Simulation summary

Crystal  Symmetry  System  Method  Remark  Result  experiment
Sc2S3  C2/c  -  WC  doubtful: it includes the strain energy of another functional's geometry  energy of formation -2.04 eV per atom  Sc2S3 (Fddd): formation enthalpy -1171.5 kJ/mol (298 K)
Au2CuZn4 intermetallic  R-3m  neutral vacant copper site (Va(Cu)), 28-atom cell, from the pure elements  PBEsol  -  defect formation energy 0.38 eV  -
Ba4AsBr5  Immm  (100) surface, 9.7 Å film  vdW-DF3-opt1  -  ionization potential 3.37 eV  -
TaPt3Ni intermetallic  C2/c  (001)-oriented surface, 4.4 Å film  EAM (force field)  -  surface energy 2.01 J/m²  -
Ag7Sn intermetallic  Fm-3m  neutral tin on the silver site (Sn(Ag)) (next to 10 Ag and 2 Sn), 32-atom cell  r²SCAN  -  mean outward shift of the defect site's first shell of neighbours 0.047 Å; largest shift of a host atom 0.140 Å  -
sodium strontium arsenide NaSrAs  F-43m  (110)-oriented surface, 7.6 Å film  SOGGA  -  surface energy 0.58 J/m²  -
PtTeSe4  -  2D sheet  SG4  -  electron affinity 4.37 eV  -
HfPdAgAl intermetallic  F-43m  (110)-oriented surface, 11.4 Å film  optB86b-vdW  -  theoretical band gap 0.00 eV  -
titanium niobium selenide TiNbSe  P4/nmm  -  LDA  -  volume 17.3 Å³ per atom  -
ScTeI  Pmmn  2D sheet, 1 layer  rVV10  doubtful  mean electron mass 0.53 electron masses  -
Mn2Hg5 intermetallic  -  (100) slab, about 10 Å thick, with Au for the outermost Hg  r²SCAN  -  work function 4.46 eV  -
rhombohedral bismuth iron oxide  -  substitutional chlorine impurity at the oxygen site (Cl(O)), 1 in 18  PBEsol+DMFT  -  largest lasting moment of a d shell in the paramagnet 4.710 μB; largest instantaneous moment of a d shell 4.737 μB  -
Zr6NO2  Pnnm  -  SOGGA  -  density of states within about 0.4 eV of the Fermi level 0.603 states/eV per atom  -
orthorhombic perovskite lanthanum indium oxide  -  substitutional germanium impurity at the indium site (Ge(In)), 1 in 8  r²SCAN  -  lattice constant a 5.928 Å; lattice constant b 8.222 Å; lattice constant c 5.724 Å; mean distance from the doped site to its 6 nearest neighbours 1.984 Å; change in volume per atom -0.902 %  -
VAu3 intermetallic  P4/nmm  (100)-oriented surface, 9.3 Å film  BEEF-vdW  -  work function 4.91 eV  -
ScCu4Al intermetallic  F-43m  substitutional gallium impurity at the aluminum site (Ga(Al)), 1 in 4  r2SCAN+D3(BJ)-ATM  -  substitution energy 0.12 eV  -
SrIr2Zn intermetallic  R-3m  neutral strontium self-interstitial (Sr(i)), 32-atom cell, from the pure elements  r²SCAN  -  defect formation energy 0.80 eV  -
titanium(II) telluride  I41md  neutral carbon interstitial (C(i)), 36-atom cell, Ti-rich  PET-OMat-S (machine-learned potential)  -  defect formation energy 1.95 eV  -
NiCu4Si2S7  P1  substitutional silver impurity at the copper site (Ag(Cu)) (site 2 of 2), 1 in 8  PBEsol  -  lattice constant a 5.234 Å; lattice constant b 6.310 Å; lattice constant c 8.095 Å; mean distance from the doped site to its 4 nearest neighbours 2.446 Å; change in volume per atom 1.980 %  -
TiTaMoRh intermetallic  F-43m  (110)-oriented surface, 6.6 Å film  r2SCAN+SOC  -  density of states within about 0.2 eV of the Fermi level 0.815 states/eV per atom  -
La3Pt2NiZn3 intermetallic  P-62m  neutral vacant platinum site (Va(Pt)), 27-atom cell  r2SCAN+rVV10+SOC  -  density of states within about 0.4 eV of the Fermi level 0.668 states/eV per atom  -
calcium lanthanum nickel germanide CaLaNi4Ge2  P-6m2  -  HSEsol  -  density of states within about 0.2 eV of the Fermi level 0.473 states/eV per atom  -
tetragonal scheelite bismuth vanadium tetraoxide  I41/a  substitutional zirconium impurity at the vanadium site (Zr(V)), 1 in 4  rev-vdW-DF2  doubtful: it includes the strain energy of another functional's geometry  substitution energy -0.62 eV  -
rubidium lead bromide Rb4PbBr6  R-3c  substitutional selenium impurity at the bromine site (Se(Br)), 8.33% Se  HSE06  -  theoretical widest gap near the Fermi level 3.077 eV; theoretical gap between filled and empty levels 1.031 eV; net spin moment of the cell 1 μB; largest spin moment on one atom 0.437 μB  -
Hf3Zr3ZnBi2 intermetallic  P31m  substitutional silicon impurity at the bismuth site (Si(Bi)), 1 in 12  HSE06  -  density of states within about 0.4 eV of the Fermi level 0.445 states/eV per atom  -
PdBaI4O12  P1  -  HSE06  -  theoretical widest gap near the Fermi level 3.938 eV; theoretical gap between filled and empty levels 3.938 eV  band gap 1.97 eV (UV-vis diffuse reflectance)
BaIn4Ge2  P42/mnm  Sn substituting for Ge, 1 in 8  HSE06  -  density of states within about 0.4 eV of the Fermi level 0.418 states/eV per atom  -
zirconium aluminum nitride Zr3AlN  Cmcm  substitutional hafnium impurity at the zirconium site (Hf(Zr)) (14-fold site), 16.7% Hf  r²SCAN  -  density of states within about 0.4 eV of the Fermi level 0.531 states/eV per atom  -
Ta2VTiHfC5  Pm  -  MACE-MPA-0 (machine-learned potential)  -  volume 10.8 Å³ per atom  -
lithium silver uranium fluoride LiAgUF8  I-4m2  -  PBEsol  doubtful  mean electron mass 5.69 electron masses  -
Mg4Au2Zn intermetallic  R-3m  -  r2SCAN+SOC  -  density of states within about 0.4 eV of the Fermi level 0.273 states/eV per atom  -
nickel silicide Ni5Si2  P2/m  substitutional silver impurity at the nickel site (Ag(Ni)) (11-fold site), 1 in 20  HISS  -  density of states within about 0.4 eV of the Fermi level 0.242 states/eV per atom  -